Hg2ZnTe3 (Immm, #71)
functional: r²SCAN
density of states within about 0.2 eV of the Fermi level: 0.521 states/eV per atom

CO2 phase I
functional: optB88-vdW
shear modulus (Hill average): 6.14 GPa
Young's modulus (Hill average): 15.95 GPa
energy relative to the Cmce structure: -7.31 meV/atom
Poisson's ratio (Hill average): 0.299
measured: Young's modulus = 13.12 GPa (solid, 80 K), Poisson's ratio = 0.26 (80 K)

RbKCdTe (F-43m, #216)
functional: LDA
elastic constant C44: 14.87 GPa
Poisson's ratio (Hill average): 0.273
longitudinal speed of sound in a polycrystal: 2.724 km/s
transverse speed of sound in a polycrystal: 1.523 km/s
elastic Debye temperature: 155.6 K

AgAlSeSO8 (C2/m, #12), C2/m ordered phase, 0% dissimilar pairs
functional: HSE06
formation energy: -1.42 eV/atom

BaSm2Se3 (P-3m1, #164)
functional: PET-OMat-S (machine-learned potential)
elastic constant C44: 46.91 GPa
Poisson's ratio (Hill average): 0.294
longitudinal speed of sound in a polycrystal: 3.811 km/s
transverse speed of sound in a polycrystal: 2.059 km/s
elastic Debye temperature: 223.3 K

C20H16Br4InS8Se8 (P-1, #2)
functional: rVV10
density of states within about 0.4 eV of the Fermi level: 0.070 states/eV per atom

C12H16CdN2S8 (C2/m, #12), (010) plane strained biaxially by +1.6%
functional: mTASK
theoretical band gap: 2.24 eV

Ca2TiO4 (P4_122, #91)
functional: HSE06
theoretical band gap: 4.95 eV

thortveitite-type In2Ge2O7 (C2/m), +3% shear strain between [001] and [010]
functional: r²SCAN
hole mass (harmonic mean over directions): 1.343 m_e
energy relative to the unstrained cell: 2.462 meV/atom
shear stress: 2.020 GPa

LaEuMn2O6 (P4/mmm, #123)
functional: PET-OMat-S (machine-learned potential)
remark: without LO-TO splitting
highest zone-center phonon frequency: 608 cm-1

Sc4O (Cmce, #64), +1.2% shear, axes [001] and [010]
functional: PBEsol
density of states within about 0.2 eV of the Fermi level: 1.583 states/eV per atom
energy relative to the unstrained cell: 0.329 meV/atom
shear stress: 0.486 GPa

Ca4As2HBr (R-3m)
functional: SCAN
mean electron effective mass: 0.62 m_e

LuAl2GaN4 (Cmmm, #65)
functional: HSE06
mean electron effective mass: 0.33 m_e

orpiment (As2S3) (P2_1/c, #14), uniaxially strained by -2.4% along [001]
functional: r2SCAN+D3(BJ)
lattice constant a: 4.339 Å
lattice constant b: 9.675 Å
lattice constant c: 11.88 Å
density: 3.478 g/cm³
mean distance to the nearest neighbour: 2.260 Å
shortest distance from S to its first shell of neighbours: 2.250 Å
measured: As2S3 (monoclinic layered orpiment, P21/c): a = 4.22, b = 9.57, c = 11.46 Å (powder XRD, on the paper's own axes); unstrained As2S3 (auripigment (orpiment), P21/c): density = 3.49 g/cm³

Pb2SnHf3O9 (Cmmm, #65), same cell size and shape as Pb2SnTi3O9
functional: GW (G0W0@r2SCAN)
theoretical smallest direct gap: 2.802 eV
median energy of the optical transitions: 7.331 eV

InYPd5AsP (P4mm, #99)
functional: rSCAN
density of states within about 0.2 eV of the Fermi level: 0.397 states/eV per atom

Mn2CrSe4 (P-42m, #111)
functional: M06-SX
remark: doubtful
net magnetic moment: 1.14 μB/atom

CdSe (Fm-3m, #225)
functional: AM05
volume: 22.5 Å³/atom
measured: CdSe (P63mc): volume = 28.05 Å³/atom (diffraction)

Nb3PdO8 (Cm, #8)
functional: r²SCAN
mean distance from the Pd site to its 6 nearest neighbours: 2.534 Å

orthorhombic GeS (Pnma), +1.8% shear strain between [100] and [010]
functional: MS2
hole mass (harmonic mean over directions): 1.053 m_e
measured: unstrained GeS (orthorhombic layered, Pnma): hole mass = 2.44 m_e (along c, 77 K, ARPES)

CoAg2Sn4 (C2/m), on the lattice of PdAg2Sn4
functional: optB88-vdW
density of states within about 0.2 eV of the Fermi level: 0.404 states/eV per atom

NaScAg2Cl6 (R3, #146), pressure: 1.5 GPa
functional: PBEsol
remark: doubtful: two programs disagree under PBEsol
hole mass (harmonic mean over directions): 2.231 m_e

Ga3AlSe3S (P3m1), +1.5% biaxial strain in the (0001) plane, other dimensions held
functional: HSE06+D3
theoretical smallest direct gap: 1.917 eV
energy relative to the unstrained cell: 4.070 meV/atom
mean in-plane stress, positive in tension: 1.804 GPa

In2Al3As3Bi2 (Imm2, #44)
functional: PET-MAD-S 1.6 (machine-learned potential)
formation energy: -0.28 eV/atom

WSb2 (Pnnm)
functional: PBEsol
volume: 22.6 Å³/atom

MnS2 (P-3m1, #164), (0001) plane strained biaxially by +3.6%
functional: r2SCAN+rVV10
net magnetic moment: 1.00 μB/atom

IBr3 (P-1, #2), same cell size and shape as ICl3
functional: r2SCANh
theoretical smallest direct gap: 1.942 eV

Pt2In3 (P-3m1, #164), uniaxially strained by -2% along [11-20]
functional: vdW-DF
density of states within about 0.2 eV of the Fermi level: 0.258 states/eV per atom

SnPb5O8 (P-1, #2)
functional: LDA
remark: doubtful: it includes the strain energy of another functional's geometry
formation energy: -1.40 eV/atom

TiFe3Tl2 (P4/mmm, #123)
functional: HSE06
remark: doubtful: it includes the strain energy of another functional's geometry
formation energy: 0.29 eV/atom

KAg3CdC6N6 (P312, #149), (0001) plane strained biaxially by +1.5%
functional: MS1
hole mass (harmonic mean over directions): 1.156 m_e
energy relative to the unstrained cell: -0.008 meV/atom
mean in-plane stress, positive in tension: 0.204 GPa

LaAgIn5 (P4/mmm), -2.25% biaxial strain in the (001) plane, other dimensions held
functional: HSE06
energy relative to the unstrained cell: 10.38 meV/atom
mean in-plane stress, positive in tension: -2.993 GPa